Task: estimate the MS2 result for rhombohedral Sb (pressurized to 6 GPa).
Answer: V/N 26.3 Å^3/atom
In experiments on Sb (R-3m) at ambient pressure, the volume is 30.14 Å³/atom (diffraction).

Q: What does SevenNet-l3i5 (machine-learned potential) give for MnCr2CoGe2 (space group P3m1) (remark: not the ground state)?
A: The V/N is 12.4 Å^3/atom.

Task: estimate the GGA-PBEsol result for monoclinic SiCO₄ (space group P2₁) (-2.4% (001) biaxial strain).
Answer: V/N 9.5 Å^3/atom

Task: estimate the GFN1-xTB (tight binding) result for rutile TiO2 (space group P42/mnm) (+2.4% biaxial strain in the (001) plane).
Answer: V/N 9.6 Å^3/atom
In experiments on unstrained TiO2 (P42/mnm), the volume is 10.41 Å³/atom (diffraction).

Task: estimate the r²SCAN result for tetragonal Cd₇Ge (space group P4/mmm).
Answer: V/N 21.6 Å^3/atom

Q: What does PET-OMAD-S (machine-learned potential) give for tetragonal Ga₂CuAgSe₄ (space group I4̄)?
A: The V/N is 22.9 Å^3/atom.

Q: What does PBE+U give for triclinic NiNaO₂ (space group P1̄)?
A: The V/N is 10.4 Å^3/atom.
When NiNaO2 (C2/m) is measured, the volume is 9.98 Å³/atom (diffraction).

Q: What does r²SCAN give for hexagonal HgS (space group P6₃mc)?
A: The V/N is 26.2 Å^3/atom.
Experiment gives HgS (F-43m) a volume of 25.05 Å³/atom (diffraction).

Task: estimate the DFT-LDA result for hexagonal AlBNP (space group P6̄m2).
Answer: V/N 14.0 Å^3/atom

Q: What does PBE+D3(BJ) give for trigonal SnTaS₂Se₂ (space group P3m1) (-0.8% (0001) biaxial strain)?
A: The V/N is 21.6 Å^3/atom.

Task: estimate the GGA-PBE result for tetragonal PdFeHfSi₂ (space group I4̄m2).
Answer: V/N 14.7 Å^3/atom

Q: What does Stillinger-Weber (force field) give for trigonal ZnCdSeTe (space group P3m1) (ε_[112̄0] = +1.6%, uniaxial)?
A: The V/N is 28.3 Å^3/atom.

Task: estimate the PET-OMat-S (machine-learned potential) result for monoclinic Fe₄TiLaSi₄ (space group C2/m) (ε_[010] = +1.5%, uniaxial).
Answer: V/N 14.6 Å^3/atom

Q: What does GGA-PBEsol give for hexagonal Pd₂Ge (space group P6₃/mmc)?
A: The V/N is 14.6 Å^3/atom.

Q: What does MACE-MPA-0 (machine-learned potential) give for monoclinic LuLaO₃ (space group P2₁/m) (+2% (001) biaxial strain)?
A: The V/N is 14.8 Å^3/atom.

Task: estimate the GGA-PBEsol result for C14 Zn₂Ti.
Answer: V/N 14.4 Å^3/atom
Experiment gives it a volume of 15.19 Å³/atom (diffraction).

Q: What does SevenNet-l3i5 (machine-learned potential) give for NaPb2ReO6 (space group Fm-3m)?
A: The V/N is 14.1 Å^3/atom.

Task: estimate the PBE+D4 result for trigonal Ga₃InTe₂Se₂ (space group P3m1) (-0.8% (0001) biaxial strain).
Answer: V/N 27.9 Å^3/atom

Q: What does WC give for tetragonal ordered MgS₀.₅Se₀.₅ (space group P4̄m2) (ε_[110] = -1%, uniaxial)?
A: The V/N is 24.3 Å^3/atom.

Q: What does r²SCAN give for hexagonal TlSe (space group P6₃/mmc) (+0.5% (0001) biaxial strain)?
A: The V/N is 33.5 Å^3/atom.
As measured, unstrained TlSe (I4/mcm) has a volume of 28.02 Å³/atom (diffraction).

Task: estimate the GGA-PBE result for Pt2CoPdSi8 (space group R-3m).
Answer: V/N 15.4 Å^3/atom

Task: estimate the SevenNet-l3i5 (machine-learned potential) result for monoclinic Mo₂WCr₃N₆ (space group Cm) (ε_[010] = -2%, uniaxial).
Answer: V/N 9.2 Å^3/atom

Q: What does MACE-MPA-0 (machine-learned potential) give for tetragonal Bi₂EuO₄Br (space group P4/mmm)?
A: The V/N is 18.4 Å^3/atom.
When Bi2EuO4Br (P4/mmm) is measured, the volume is 17.46 Å³/atom (diffraction).

Task: estimate the PET-MAD-S 1.6 (machine-learned potential) result for orthorhombic CuSe₂ (space group Pnnm).
Answer: V/N 19.6 Å^3/atom
As measured, CuSe2 (Pnnm) has a volume of 19.43 Å³/atom (diffraction).

Q: What does r²SCAN give for orthorhombic ZrSrO₃ (space group Pnma)?
A: The V/N is 13.9 Å^3/atom.
Experimentally, it has a volume of 13.79 Å³/atom (diffraction).

Task: estimate the PET-OMat-S (machine-learned potential) result for rhombohedral MoRuN₂ (space group R3̄m) (pressurized to 4 GPa).
Answer: V/N 9.7 Å^3/atom

Task: estimate the CHGNet 0.3.0 (machine-learned potential) result for BaSrHfTiO6 (space group P4/nmm).
Answer: V/N 13.7 Å^3/atom

Task: estimate the r²SCAN result for AgCu (space group P4/mmm) (-1.5% uniaxial strain along [001]).
Answer: V/N 14.4 Å^3/atom

Task: estimate the GGA-PBE result for MoSn3S7Te (space group R3m).
Answer: V/N 25.2 Å^3/atom

Task: estimate the PET-OMAD-S (machine-learned potential) result for monoclinic Si₃C (space group P2₁/m).
Answer: V/N 15.1 Å^3/atom

Q: What does GGA-PBE give for PtPb (space group P63/mmc)?
A: The V/N is 23.2 Å^3/atom.
As measured, PtPb (P63/mmc) has a volume of 21.49 Å³/atom (diffraction).

Q: What does DFT-LDA give for orthorhombic GaCuSeTe (space group I2₁2₁2₁)?
A: The V/N is 23.3 Å^3/atom.